Calculated properties

LiSiON (Pca2₁, No. 29) by r²SCAN → r2SCAN high-frequency relative permittivity 3.19
GeSi3C4 (P63mc) by r²SCAN → r2SCAN high-frequency relative permittivity 6.88
BeMoO₄ (I4̄, No. 82) by r²SCAN → r2SCAN high-frequency relative permittivity 2.70
SnS (P213) by r²SCAN → r2SCAN high-frequency relative permittivity 9.45 [measured: SnS (Pnma): electronic permittivity = 19 (single crystal, along b, 300 K, oscillator fit to polarised far-infrared reflectivity)]
AlTe (C2/m, No. 12) by r²SCAN → r2SCAN high-frequency relative permittivity 7.03
CuBe2P2N5 (Cmc21) by r²SCAN → r2SCAN high-frequency relative permittivity 5.06
Rb2Ge2S5 (C2/c) by r²SCAN → r2SCAN high-frequency relative permittivity 3.78
W₁₂Te₂Se₁₁S₁₁ (P31m, No. 157) by r²SCAN → r2SCAN high-frequency relative permittivity 11.36
Ga₅V₄O₁₆(PO₄)·H₂O (P1, No. 1) by r²SCAN → r2SCAN high-frequency relative permittivity 2.78
CaCdAlSiAs (P3m1, No. 156) by r²SCAN → r2SCAN high-frequency relative permittivity 13.01
CdTi₄(AsO₄)₆ (R3̄, No. 148) by r²SCAN → r2SCAN high-frequency relative permittivity 3.82
MoO₃ (I4̄2d, No. 122) by r²SCAN → r2SCAN high-frequency relative permittivity 4.75 [measured: MoO3 (Pnma): electronic permittivity = 5.31]